Rh4Bi4Se3S [R3], +0.8% uniaxial strain along [11-20] by GW (G₀W₀@PBEsol) -> calculated band gap 0.62 eV
ScInAl2N4 [R-3m], at 2.5 GPa by SOGGA -> calculated band gap 1.41 eV
Fr2RbBiH6 [Fm-3m] by HSE06 -> calculated band gap 2.45 eV
LaAu2Si2 [I4/mmm] by vdW-DF-cx -> calculated band gap 0.00 eV
CuRbSe [P6_3/mmc, no. 194], using the KCuSe cell parameters by HSE12 -> calculated band gap 1.95 eV
RbAu [Fm-3m] by LC-ωPBE -> calculated band gap 6.92 eV
SnSi2Ge3 [I-4m2, no. 119], uniaxial strain ∥ [001]: +2% by HSE06 -> calculated band gap 0.81 eV
Zn2Hg2Se3S [C2, no. 5] by HSE06 -> calculated band gap 1.07 eV
alpha-Sn [Fd-3m], +0.8% uniaxial strain along [001] by HSE03 -> calculated band gap 0.00 eV [experimental value: unstrained Sn (α, Fd-3m): band gap 0.0 eV (0 K)]
MgSrBaAs2 [Cmc2_1, no. 36] by r²SCAN+D3(BJ)-ATM -> calculated band gap 1.28 eV
InAl2As2Bi [P3m1, no. 156], using the InAl2As2Sb cell parameters by GW (G₀W₀@HSE06) -> calculated band gap 0.79 eV
germanium antimonide [Fm-3m, no. 225] by LDA -> calculated band gap 0.00 eV
Al4PAs2Sb [R3m, no. 160], external pressure of 6 GPa by HSE12s -> calculated band gap 0.69 eV
V2Ba2Se2OF2 [I4/mmm, no. 139], uniaxial strain ∥ [100]: -1.5% by r²SCAN (remark: not the ground state) -> calculated band gap 0.26 eV
wurtzite-derived Mg2PN3, uniaxial strain ∥ [001]: -1% by SOGGA11-X -> calculated band gap 7.23 eV [experimental value: unstrained Mg2PN3 (Cmc21): band gap 5.3 eV (powder, N K-edge X-ray emission and absorption spectroscopy)]
bismuth selenobromide [P2_1/m, no. 11] by DD-PBE0 -> calculated band gap 1.86 eV [experimental value: BiSeBr (Pnma): band gap 1.5 eV (experimental value quoted from Springer Materials)]
Ga2AlInAs3Sb [Cm], +1% biaxial strain in the (100) plane by HSEsol+SOC -> calculated band gap 0.78 eV
AlZn2AgS4 [I-42m, no. 121], using the NaZn2AlS4 cell parameters by HSE06 -> calculated band gap 2.90 eV
Sn3WS6Te2 [P3m1, no. 156] by HSE12s -> calculated band gap 0.00 eV
AlCuSSe [I2_12_12_1, no. 24] by HSE06 -> calculated band gap 2.66 eV
ordered Si1.5Ge0.5C3 [Cm, no. 8], biaxially strained by +1.5% in the (100) plane, cell otherwise fixed by RS-DDH -> calculated band gap 1.34 eV
Ge2Si [I-4m2, no. 119], [001]–[110] shear strain: +3% by B1WC -> calculated band gap 0.98 eV
Ca2AgCuS4 [C2/m] by HSE06 -> calculated band gap 0.74 eV
K2H2S [C2/c, no. 15] by r²SCAN+D3(BJ) -> calculated band gap 4.20 eV
ordered In0.75Al0.25As [P3m1, no. 156], biaxial ε∥ = -0.75%, (0001) plane by DD-RSH-CAM -> calculated band gap 0.88 eV
AuMgKSe2 [P2/c, no. 13] by DD-r²SCANH -> calculated band gap 3.77 eV
In3Sc2YTe4S2 [C2, no. 5] by PBEsol -> calculated band gap 0.44 eV
Cd3Se2Te [C2, no. 5] by PBE0-1/3+SOC -> calculated band gap 1.59 eV
ordered Ge0.25Si0.75 [R-3, no. 148], uniaxial strain ∥ [0001]: -0.5% by SCAN -> calculated band gap 0.00 eV
Al6PAs5 [P-4m2, no. 115] by HSE06 -> calculated band gap 2.05 eV
W2GaAlSc2O12 [P-3, no. 147] by DD-RSH-CAM -> calculated band gap 4.79 eV
Cs3AuBr2 [I4/mmm], on the lattice of Cs3AuI2 by DD-RSH-CAM -> calculated band gap 4.81 eV